Computed values

compound & symmetry & measured & functional & electron-phonon interaction constant λ \\
\hline
lanthanum palladium germanide LaPdGe & I41md, #109 & - & linear response in PBEsol & 0.72 \\
Nb2CdC & R-3m & - & linear response in PBEsol & 0.38 \\
ytterbium copper antimonide YbCuSb2 & P4/nmm, #129 & - & linear response in PBEsol & 0.27 \\
TaGa3 intermetallic & I4/mmm, #139 & - & linear response in PBEsol & 0.17 \\
LaPtSi & P63/mmc & LaPtSi (I41md): electron–phonon coupling constant = 0.54 (polycrystal, by McMillan's formula, McMillan formula from Tc and Debye temperature) & linear response in PBEsol & 1.14 \\
LiTc3Pt2 & P-6m2 & - & linear response in PBEsol & 0.75 \\
LuYHg2 intermetallic & Fm-3m, #225 & - & linear response in PBEsol & 0.51 \\
scandium zirconium carbide Sc2ZrC2 & R-3m, #166 & - & linear response in PBEsol & 0.18 \\
Zr6OsPb2 intermetallic & P-62m, #189 & - & linear response in PBEsol & 1.09 \\
RuZn3 & P63/mmc & - & linear response in PBEsol & 0.38 \\
calcium copper hydride Ca2CuH6 & I4/mmm, #139 & - & linear response in PBEsol & 0.50 \\
Li2HgPb intermetallic & Fm-3m, #225 & - & linear response in PBEsol & 0.81 \\